Calculated properties

Formula, Symmetry, System, Theory, Remark, Result, experimental value
MgZnO₂, P-4m2, -, LDA, -, volume per atom 11.6 Å³/atom, -
stannous iodide, -, 2D form, PBE0@PBE, -, E_vac − E_CBM 3.40 eV, -
NbRu₃O₈, Cmmm, -, GFN1-xTB (tight binding), without LO-TO splitting, ω_max(Γ) 617 cm^-1, -
α-SnS, Pnma, -, rVV10, -, a-axis length 11.49 Å; lattice parameter b 4.064 Å; lattice parameter c 4.437 Å; density 4.833 g/cm3; avg. NN distance r_NN 2.684 Å; min. Sn–1NN distance 2.684 Å, "a = 11.201, b = 3.988, c = 4.332 Å (powder XRD, on the paper's own axes), density = 5.22 g/cm³ (orthorhombic, 298 K)"